Computed values

[rVV10] Hf3S5Te in P3m1 (remark: doubtful): density of states within about 0.4 eV of the Fermi level = 0.211 states/eV per atom
[r2SCAN meta-GGA] Ga4InAsSb4 in R3m, neutral gallium interstitial, calculated in a cell of 30 atoms: largest shift of a host atom = 0.192 Å
[HISS] In2SnGeTe4 in P2/m, Sb substituting for Ge, 1 in 4: density of states within about 0.4 eV of the Fermi level = 0.320 states/eV per atom
[DFT (PBEsol)] CoGeTe in Pbca, neutral cobalt vacancy, 24-atom simulation cell, with respect to the elemental phases: formation energy = 2.02 eV
[HSE06 hybrid DFT] SnTiMg2Cu4S2Te6 in Cm: mean distance from Sn to its 4 nearest neighbours = 2.678 Å, mean distance from Ti to its 4 nearest neighbours = 2.536 Å
[r2SCAN meta-GGA] AuAgPd2In in Cm: volume = 17.4 Å³/atom
[BLYP] Mg7Au2In in I4/mmm, neutral Mg-on-Au antisite, 50-atom cell, from the pure elements (remark: doubtful: it includes the strain energy of another functional's geometry): formation energy = 2.90 eV
[rVV10] GaAlS3 in Cmc21, sheet, 1 layer: cleavage energy = 0.35 J/m2
[r2SCAN meta-GGA] MoMnSc2O6 in R3: net magnetic moment = 0.70 μB/atom
[PBEsol+U] delafossite CuScO2 in R-3m: calculated widest gap near the Fermi level = 3.070 eV, calculated gap between filled and empty levels = 3.070 eV; vs experiment: optical gap = 3.88 eV (3-layer polytype, powder, UV-vis absorption spectra)
[r2SCAN meta-GGA] Ir2BaBP in I4mm, carbon replacing boron, 1 of 5 replaced: density of states within about 0.4 eV of the Fermi level = 0.241 states/eV per atom
[HSE06 hybrid DFT] Pd2Si (dipalladium silicide) in P31m, calcium replacing palladium (4-fold site), 1 of 18 replaced (remark: doubtful: it includes the strain energy of another functional's geometry): substitution energy = 2.35 eV
[PET-MAD-S 1.6 (machine-learned potential)] Pd3MgP in P2_1/m, (010) facet, 5.9-Å-thick slab: surface energy = 1.13 J/m2
[r2SCAN meta-GGA] RhV3Hf2 in R-3m, neutral vanadium vacancy, 24-atom simulation cell, with respect to the elemental phases: formation energy = 2.98 eV
[DFT (PBEsol)] Al2NiSc in Cmcm: volume = 15.6 Å³/atom
[HISS] In2AlSb3 in Cmc21, (100) surface, 8.9 Å film: density of states within about 0.2 eV of the Fermi level = 0.259 states/eV per atom
[HSE06 hybrid DFT] CaSrRb2As2 in P-4m2, neutral rubidium-on-strontium antisite, 24-atom simulation cell, with respect to the elemental phases (remark: doubtful: it includes the strain energy of another functional's geometry): formation energy = 3.05 eV
[DFT (PBEsol)] Ru2PtCuAl2 in P4/mmm: bulk modulus = 220 GPa
[rMS-RPBEl] Ga2Ni5Sb in I4/mmm, (100) facet, 9.3-Å-thick slab (remark: doubtful: it includes the strain energy of another functional's geometry): surface energy = 1.50 J/m2
[DFT-LDA] IrBaP in P2_13, antimony replacing phosphorus, 1 of 16 replaced: density of states within about 0.4 eV of the Fermi level = 0.306 states/eV per atom
[r2SCAN meta-GGA] Ba3Cu2O5, (010) film, about 8 Å thick (on the ordered crystal's own axes), with Pb for the outermost Ba (remark: doubtful): electron affinity = 3.51 eV
[DFT (PBEsol)] Rh6SrGe3Si in P-6m2, neutral silicon-on-rhodium antisite (5-fold site), calculated in a cell of 33 atoms: density of states within about 0.4 eV of the Fermi level = 0.398 states/eV per atom
[PET-OMat-S (machine-learned potential)] RhIrW2 in I4/mmm: shear modulus (Hill average) = 162.0 GPa, Young's modulus (Hill average) = 413.7 GPa, elastic constant C11 = 430.4 GPa, elastic constant C12 = 276.5 GPa, elastic constant C13 = 214.8 GPa, elastic constant C33 = 508.4 GPa
[r2SCAN meta-GGA] Al4Ga4AsPSb6 in Cm: density of states within about 0.4 eV of the Fermi level = 0.046 states/eV per atom, energy of mixing from Ga2Al2AsSb3 and Ga2Al2PSb3 in the P3m1 structure = -0.353 meV/atom